Calculated properties

Within DFT (r2SCAN), In₂Ag₃Sn₂ [C2/m] is found to have a mean density of states in a window of roughly ±0.2 eV centred on EF of 0.317 states/eV per atom. Within DFT (PBE), iron platinum (FePt) [Pm3̄m] (remark: not the ground state) is found to have a mean density of states in a window of roughly ±0.2 eV centred on EF of 1.339 states/eV per atom, an avg. Fermi velocity vF of 3.160 10⁵ m/s, an electron spin polarization in an energy window around EF of -81.86 % and a maximum local spin moment of 3.021 μ_B. Experiment gives FePt (P4/mmm) an ordered moment of 2.8 μB (for Fe). Sr₂IrPdO₆ [I4/m] was studied in DFT (PBE), where its mean density of states in a window of roughly ±0.2 eV centred on EF equals 0.418 states/eV per atom and its maximum local spin moment equals 1.210 μ_B. Within PBE+rVV10L, B2 WMo [Pm3̄m] (+1.5% biaxial strain in the (001) plane, other dimensions held) is found to have a mean density of states in a window of roughly ±0.2 eV centred on EF of 0.533 states/eV per atom, a total energy per atom referenced to zero strain of 14.35 meV/atom and a mean in-plane stress σ∥ (positive = tensile) of 9.506 GPa. TiCoAl2 [Fm-3m] was studied in DFT (PBE), where its mean density of states in a window of roughly ±0.2 eV centred on EF equals 0.953 states/eV per atom, its avg. Fermi velocity vF equals 1.993 10⁵ m/s, its electron spin polarization in an energy window around EF equals 71.76 % and its maximum local spin moment equals 0.671 μ_B. HgGeO₃ [R32] was studied in PBE+D3 (remark: doubtful), where its mean density of states in a window of roughly ±0.2 eV centred on EF equals 0.050 states/eV per atom. Within DFT (PBEsol), Mo2RhCoAl4 [R-3m] (at 12 GPa) is found to have a mean density of states in a window of roughly ±0.2 eV centred on EF of 1.186 states/eV per atom and a maximum local spin moment of 0.911 μ_B. Within AM05, YSc₂N₃ [I4/mmm] (-0.75% biaxial strain in the (110) plane) is found to have a mean density of states in a window of roughly ±0.2 eV centred on EF of 0.028 states/eV per atom, a total energy per atom referenced to zero strain of 1.937 meV/atom and a mean in-plane stress σ∥ (positive = tensile) of -3.412 GPa. Within PW91, Sn₂CSi [P3m1] (at 4.5 GPa) is found to have a mean density of states in a window of roughly ±0.2 eV centred on EF of 0.176 states/eV per atom and an avg. Fermi velocity vF of 3.749 10⁵ m/s. Within r²SCAN+rVV10, Ag₃Pd₃Sn₂ [P6̄m2] is found to have a mean density of states in a window of roughly ±0.2 eV centred on EF of 0.410 states/eV per atom. Within DFT (r2SCAN), Cu4Ag2GaSn [Amm2] (-2% biaxial strain in the (010) plane) is found to have a mean density of states in a window of roughly ±0.2 eV centred on EF of 0.258 states/eV per atom, a total energy per atom referenced to zero strain of 2.585 meV/atom and a mean in-plane stress σ∥ (positive = tensile) of -1.571 GPa. Within DFT (r2SCAN), SrZn₂Ge₂ [I4/mmm] (+1% uniaxial strain along [100]) is found to have a mean density of states in a window of roughly ±0.2 eV centred on EF of 0.175 states/eV per atom, a total energy per atom referenced to zero strain of 0.530 meV/atom and a uniaxial stress σ (positive in tension) of 0.875 GPa.